Cd4MnS5 [R3m], -2% biaxial strain in the (0001) plane by DFT (LDA) -> volume 22.7 Å³ per atom
Zn₂HfSiO₆ [No. 146] by MACE-MPA-0 (machine-learned potential) -> volume 10.6 Å³ per atom
In₄P₃As [No. 166] by DFT (r2SCAN) -> volume 21.3 Å³ per atom
cotunnite-type barium dihydride by MACE-MPA-0 (machine-learned potential) -> volume 18.3 Å³ per atom; vs experiment: volume = 18.54 Å³/atom (diffraction)
TiNbRu₂ [No. 225] by DFT (PBE) -> volume 15.3 Å³ per atom
TaNbVN₃ [No. 156], at 6 gigapascals by SevenNet-l3i5 (machine-learned potential) -> volume 9.9 Å³ per atom
Mg2TiGeO6 [R3], +0.5% biaxial strain in the (0001) plane by MACE-MPA-0 (machine-learned potential) -> volume 10.4 Å³ per atom
HfW₂MoN₄ [No. 164], +2.4% biaxial strain parallel to (11-20) by DFT (PBEsol) -> volume 10.6 Å³ per atom
SrPbP [No. 187], at 2 gigapascals by DFT (PBE) -> volume 28.5 Å³ per atom
LiNbS₂ [No. 187], -0.5% biaxial strain parallel to (0001) by SevenNet-0 (machine-learned potential) -> volume 15.9 Å³ per atom; vs experiment: unstrained LiNbS2 (P63/mmc): volume = 15.49 Å³/atom (diffraction)
matlockite-type BaFCl [P4/nmm] by DFT (PBE) -> volume 23.9 Å³ per atom; vs experiment: volume = 23.56 Å³/atom (diffraction)
monostrontium ruthenate [No. 12], +2% biaxial strain parallel to (100) by MACE-MPA-0 (machine-learned potential) -> volume 13.4 Å³ per atom; vs experiment: unstrained SrRuO3 (Pnma): volume = 12.08 Å³/atom (diffraction)
AsTe [Fm-3m] by PET-OMat-S (machine-learned potential) -> volume 26.0 Å³ per atom
Sc₂Al₃BN₆ [No. 8] by DFT (PBE) -> volume 10.9 Å³ per atom
tetrataenite (NiFe), uniaxially strained by -1.5% along [001] by DFT (PBE) -> volume 11.3 Å³ per atom; vs experiment: unstrained NiFe (P4/mmm): volume = 11.49 Å³/atom (diffraction)
ZrSiC₂ [No. 156], ordered P3m1 structure with 25% unlike-atom pairs by MACE-MPA-0 (machine-learned potential) -> volume 13.4 Å³ per atom